Within PBEsol, TaRuO<sub>4</sub> in Cmmm (remark: doubtful; without LO-TO splitting) is found to have an ω<sub>max</sub>(Γ) of 711 cm^-1.
Ga3Al3TeSe2S3 in P31m (+2% biaxial strain in the (0001) plane, other dimensions held) was studied in HSE06+D3(BJ) (remark: without LO-TO splitting), where its ω<sub>max</sub>(Γ) equals 423 cm^-1.
FePt in P4/mmm (keeping the TaPt lattice) was studied in LDA (remark: without LO-TO splitting), where its ω<sub>max</sub>(Γ) equals 136 cm^-1.
Within r2SCAN, ordered Cd<sub>0.6</sub>Zn<sub>0.4</sub>S<sub>0.2</sub>Se<sub>0.8</sub> in R3m (remark: without LO-TO splitting) is found to have an ω<sub>max</sub>(Γ) of 288 cm^-1.
Ti<sub>3</sub>NbN<sub>4</sub> in Pm-3m was studied in GAM (remark: without LO-TO splitting), where its ω<sub>max</sub>(Γ) equals 485 cm^-1.
Within HSE06+D3(BJ), VF2Cl2 in P2/c (at 4.5 GPa) (remark: without LO-TO splitting) is found to have an ω<sub>max</sub>(Γ) of 602 cm^-1.
Within PBEsol, PtAlGe in F-43m (remark: without LO-TO splitting) is found to have an ω<sub>max</sub>(Γ) of 258 cm^-1.
Within PBEsol, TaRhPt in P6<sub>3</sub>/mmc (remark: without LO-TO splitting) is found to have an ω<sub>max</sub>(Γ) of 198 cm^-1.
Within r2SCAN, Mg<sub>3</sub>Hf<sub>2</sub>ZrPd<sub>6</sub> in Immm (remark: without LO-TO splitting) is found to have an ω<sub>max</sub>(Γ) of 271 cm^-1.
WMnNiAl in F-43m was studied in MACE-MPA-0 (machine-learned potential) (remark: without LO-TO splitting), where its ω<sub>max</sub>(Γ) equals 308 cm^-1.
Zr<sub>2</sub>Ti<sub>2</sub>PbAs in I4mm was studied in MACE-MPA-0 (machine-learned potential) (remark: without LO-TO splitting), where its ω<sub>max</sub>(Γ) equals 266 cm^-1.
Within r2SCAN, monoclinic In<sub>2</sub>Ge<sub>2</sub>O<sub>7</sub> (remark: without LO-TO splitting) is found to have an ω<sub>max</sub>(Γ) of 1020 cm^-1.
Within MACE-MPA-0 (machine-learned potential), CoIn in Pm-3m (remark: without LO-TO splitting) is found to have an ω<sub>max</sub>(Γ) of 181 cm^-1.
When unstrained KN3 (I4/mcm) is measured, the highest zone-centre phonon is 2002 cm⁻¹ (infrared). Within PBEsol, tetragonal KN3 in I4/mcm (-1% uniaxial strain along [100]) (remark: without LO-TO splitting) is found to have an ω<sub>max</sub>(Γ) of 2101 cm^-1.
Within PBEsol, MgZnHg<sub>4</sub>Se<sub>4</sub>Te<sub>2</sub> in Cm (under an applied pressure of 8 GPa) (remark: without LO-TO splitting) is found to have an ω<sub>max</sub>(Γ) of 354 cm^-1.
Within r2SCAN, LaCu<sub>2</sub>BiO<sub>2</sub>Se<sub>2</sub> in P4mm ((100) in-plane biaxial strain of +0.5%) (remark: without LO-TO splitting) is found to have an ω<sub>max</sub>(Γ) of 428 cm^-1.
Within SOGGA, CoPt<sub>7</sub> in Fm-3m (remark: without LO-TO splitting) is found to have an ω<sub>max</sub>(Γ) of 216 cm^-1.
ordered BaZnSi<sub>0.5</sub>Sn<sub>0.5</sub> in P-6m2 was studied in r2SCAN (remark: without LO-TO splitting), where its ω<sub>max</sub>(Γ) equals 225 cm^-1.
Within MACE-MPA-0 (machine-learned potential), CsPtO6I in P312 (remark: without LO-TO splitting) is found to have an ω<sub>max</sub>(Γ) of 591 cm^-1.
Cu<sub>2</sub>CdSnSe<sub>3</sub>S in Cm was studied in r2SCAN (remark: without LO-TO splitting), where its ω<sub>max</sub>(Γ) equals 310 cm^-1.
Within PET-OMat-S (machine-learned potential), CsVTe3 in C2221 (on the lattice of CsVSe3) (remark: without LO-TO splitting) is found to have an ω<sub>max</sub>(Γ) of 297 cm^-1.
TaS in P6<sub>3</sub>/mmc was studied in PBEsol (remark: without LO-TO splitting), where its ω<sub>max</sub>(Γ) equals 395 cm^-1.
Within PET-OMat-S (machine-learned potential), BaSc<sub>2</sub>Zn<sub>2</sub> in Cmmm (remark: without LO-TO splitting) is found to have an ω<sub>max</sub>(Γ) of 210 cm^-1.
Sn<sub>4</sub>MgS<sub>5</sub> in R-3m (keeping the Pb<sub>4</sub>MgS<sub>5</sub> lattice) was studied in r2SCAN (remark: without LO-TO splitting), where its ω<sub>max</sub>(Γ) equals 260 cm^-1.